Calculated properties

## hexagonal MgB₂
PET-OMAD-S (machine-learned potential) results
elastic constant C44: 67.89 GPa
Poisson's ratio (Hill average): 0.185
longitudinal speed of sound in a polycrystal: 10.84 km/s
transverse speed of sound in a polycrystal: 6.740 km/s
elastic Debye temperature: 1045 K
experiment: Poisson's ratio = 0.183 (ceramic, resonant ultrasound spectroscopy), Debye temperature = 1050 K (fitted between 20 and 50 K, from the heat capacity's T³ term, on a powder)

## NiAs-type IrSn [P63/mmc]
DFT-PBE results
volume: 19.9 Å³/atom
experiment: volume = 19.05 Å³/atom (diffraction)

## AlBP₂ [P-4m2, No. 115], -1.5% equibiaxial strain in (110)
PET-OMat-S (machine-learned potential) results
energy relative to the unstrained cell: 4.801 meV/atom
mean in-plane stress, positive in tension: -3.233 GPa

## zircon-type CaCrO₄
DFT-PBEsol results
bulk modulus: 78 GPa
experiment: bulk modulus = 103.7 GPa